GGA-PBEsol gives ZnO (#176) a volume of 14.2 Å^3/atom. Experiment gives ZnO (P63mc) a volume of 11.90 Å³/atom (298 K, diffraction).
HISS gives Hg<sub>2</sub>Zn<sub>3</sub>S<sub>3</sub>Te<sub>2</sub> (#160) a volume of 25.2 Å^3/atom.
GGA-PBEsol gives MgNi<sub>2</sub>Si<sub>2</sub> (#139) a volume of 13.8 Å^3/atom.
mBEEF predicts that MoPt<sub>4</sub> (#87) (+0.5% biaxial strain in the (001) plane) has a volume of 14.7 Å^3/atom.
r²SCAN predicts that Lu2OSeF2 (R-3m) has a volume of 14.7 Å^3/atom.
GGA-PBEsol gives Sr<sub>2</sub>CaSbBr<sub>3</sub> (#123) a volume of 34.9 Å^3/atom.
r²SCAN predicts that In<sub>2</sub>Ga<sub>2</sub>N<sub>3</sub>Sb (#38) has a volume of 17.5 Å^3/atom.
HISS gives TaRuPt<sub>4</sub> (#216) a volume of 15.9 Å^3/atom.
r²SCAN gives Ta<sub>3</sub>VC<sub>4</sub> (#221) a volume of 10.7 Å^3/atom.
optB88-vdW predicts that Cd<sub>2</sub>GeTe<sub>4</sub> (#82) has a volume of 34.5 Å^3/atom.
HSE gives EuLiSF (#129) a volume of 17.4 Å^3/atom.
LDA gives KNaCdO2 (C2/m) a volume of 16.1 Å^3/atom.
GGA-PBEsol predicts that Lu<sub>10</sub>CuAu (#139) (-1.2% uniaxial strain along [001]) has a volume of 24.9 Å^3/atom.
BEEF-vdW gives SrMgRh2Ge2 (P-3m1) a volume of 20.1 Å^3/atom.
HISS+SOC predicts that Pb<sub>2</sub>Be<sub>4</sub>S<sub>3</sub>Se<sub>3</sub> (#156) has a volume of 21.0 Å^3/atom.
LDA predicts that MgCdSeTe (#24) has a volume of 29.2 Å^3/atom.
HSEsol predicts that Ta<sub>2</sub>WSiC<sub>4</sub> (#156) (-1.6% biaxial strain in the (0001) plane) has a volume of 12.3 Å^3/atom.
SCAN+rVV10 predicts that ScBrCl2 (P1) has a volume of 27.1 Å^3/atom.
MS-PBEl gives InO (#71) a volume of 18.6 Å^3/atom.
r²SCAN+D3(BJ) gives TeOSe (P21/m) a volume of 20.7 Å^3/atom.
GGA-PBEsol gives ZnS (R3m) (+3% biaxial strain in the (0001) plane) a volume of 20.0 Å^3/atom. Experiment gives unstrained ZnS (8-layer polytype, P63mc) a volume of 19.71 Å³/atom (diffraction).
GGA-PBEsol gives V<sub>4</sub>W (#166) (at 12 GPa) a volume of 12.8 Å^3/atom.
r²SCAN+rVV10 gives α-SnO a volume of 17.1 Å^3/atom. In the lab, it shows a volume of 17.46 Å³/atom (diffraction).
PBEsol0 predicts that Cu<sub>2</sub>CdSiSe<sub>2</sub>Te<sub>2</sub> (#5) has a volume of 24.4 Å^3/atom.
r²SCAN gives MoN<sub>2</sub> (#194) (at 10 GPa) a volume of 9.2 Å^3/atom.
GGA-PBEsol predicts that MgScCu<sub>2</sub> (#194) has a volume of 16.2 Å^3/atom.
LDA predicts that GaAlSe<sub>3</sub> (#155) has a volume of 20.3 Å^3/atom.
HSE predicts that Tl<sub>3</sub>Cd<sub>2</sub>Cl<sub>7</sub> (#139) has a volume of 30.0 Å^3/atom.
LDA predicts that MgScZr<sub>2</sub>N (#123) has a volume of 17.4 Å^3/atom.
GFN1-xTB (tight binding) predicts that In<sub>5</sub>NP<sub>4</sub> (#82) has a volume of 24.5 Å^3/atom.
optPBE-vdW gives Y2C (Cmcm) a volume of 23.5 Å^3/atom. Experimentally, Y2C (R-3m) has a volume of 22.71 Å³/atom (diffraction).
PET-OMAD-S (machine-learned potential) gives Cd5Se3Te2 (C2/m) a volume of 24.2 Å^3/atom.